First-principles data

r2SCAN meta-GGA run on M-niobium(V) oxide, uniaxial strain ∥ [110]: +2%, transverse dimensions constant finished: m_e* = 0.59 m_0; vs expt.: unstrained Nb2O5 (phase not stated): electron mass = 3 m_e (density-of-states)
PBEsol+SOC run on IrPd2 [I4/mmm], at 8 GPa finished: DOS within ~0.2 eV of E_F = 1.631 states/eV per atom, ⟨v_F⟩ = 2.970 10⁵ m/s
r2SCAN meta-GGA run on 4H-germanium finished: V/N = 22.8 Å³ per atom; vs expt.: Ge (Fd-3m): volume = 22.63 Å³/atom (diffraction)
HSE06 hybrid DFT run on SnSe [P21/m], -2% uniaxial strain along [100] finished: calculated energy gap = 0.79 eV; vs expt.: unstrained SnSe (orthorhombic (GeS-type, Pnma)): band gap = 0.99 eV (single crystal, 20 K, x-polarised optical absorption)
GFN1-xTB (tight binding) run on Zr3Se2 (zirconium selenide) [I4/mmm], at a pressure of 3 GPa finished: V/N = 22.9 Å³ per atom
r2SCAN meta-GGA run on V3Ag intermetallic [Pm-3m] finished: V/N = 14.3 Å³ per atom
HSE06 hybrid DFT run on SrMgAg2In2 intermetallic [P-3m1] finished: compression modulus = 45 GPa
BEEF-vdW run on ordered Sn1.5Si0.5C3 [R3m] finished: V/N = 13.7 Å³ per atom
HSE06 hybrid DFT run on Y2Fe2In intermetallic [Cmmm] finished: DOS within ~0.2 eV of E_F = 0.527 states/eV per atom, polycrystalline shear modulus in the Voigt-Reuss-Hill approximation = 33.37 GPa, polycrystalline Young's modulus (Hill) = 88.29 GPa, Poisson's ratio ν_H in the Hill approximation = 0.323, polycrystalline longitudinal sound velocity = 4.429 km/s, transverse sound velocity v_t of the polycrystalline aggregate = 2.265 km/s
SevenNet-l3i5 (machine-learned potential) run on Cu2HgSiSeS2Te [Cm] (remark: without LO-TO splitting) finished: maximum zone-center phonon frequency (no LO-TO splitting) = 450 cm-1
MACE-MPA-0 (machine-learned potential) run on Mg2GdPd intermetallic [I4/mmm] (remark: doubtful) finished: V/N = 21.4 Å³ per atom
r2SCAN meta-GGA run on PdTe5 (palladium telluride) [C2/m], (001) biaxial strain, ε_∥ = +2%, ε_⊥ = 0 finished: calculated energy gap = 0.00 eV
evGW0@r²SCAN run on GeCl3 [R-3], at 2 GPa (remark: doubtful: the result may owe much to the strain of another method's geometry) finished: optical reflectivity at a wavelength of 589 nm = 7.417 %, optical constant n at 589 nm = 1.749, optical constant n at 193 nm = 2.089, optical constant k at λ = 193 nm = 0.000
r2SCAN meta-GGA run on ZrHf4Co intermetallic [P4/mmm] finished: V/N = 20.1 Å³ per atom
r²SCAN+rVV10 run on FeSi2C6P6 [P-31m] finished: polycrystalline shear modulus in the Voigt-Reuss-Hill approximation = 18.99 GPa, polycrystalline Young's modulus (Hill) = 48.50 GPa, Poisson's ratio ν_H in the Hill approximation = 0.277, polycrystalline longitudinal sound velocity = 5.169 km/s, transverse sound velocity v_t of the polycrystalline aggregate = 2.871 km/s, Θ_D (elastic) = 364.8 K
HISS run on MoIr8 intermetallic [I4/mmm] finished: calculated energy gap = 0.00 eV
TASK run on La2PbTiO6 (lanthanum lead titanium oxide) [R3] finished: m_e* = 4.74 m_0
MS-B86bl run on Ir2HgGa intermetallic [Fm-3m] finished: optical constant n at 193 nm = 2.478, optical constant k at λ = 193 nm = 2.481
DFT (PBEsol) run on beta-quartz silicon dioxide, +1.6% uniaxial strain parallel to [0001] finished: m_e* = 0.53 m_0; vs expt.: SiO2 (amorphous): electron mass = 0.5 m_e (film, tunnelling effective mass, thermally grown thin oxide, Fowler-Nordheim tunnelling)
PET-OMat-S (machine-learned potential) run on TiCoRhSi (titanium cobalt rhodium silicide) [Cmmm], (001) biaxial strain, ε_∥ = +2%, ε_⊥ = 0 finished: E_strained − E_unstrained = 14.73 meV/atom, average in-plane stress (tensile positive) = 8.763 GPa
LC-ωPBE run on Ag2TeCl6 [R-3], (11-20) biaxial strain, ε_∥ = +1%, ε_⊥ = 0 finished: calculated minimum direct energy gap = 8.120 eV
PBEsol+D3(BJ) run on C6H18Si2Te [C2/c] finished: m_e* = 0.77 m_0
DFT-LDA run on CaCdOS [P6_3mc], +1% uniaxial strain parallel to [0001] finished: V/N = 18.5 Å³ per atom
PET-OMat-S (machine-learned potential) run on CrNi3S4 (chromium nickel sulfide) [P-43m] finished: compression modulus = 62 GPa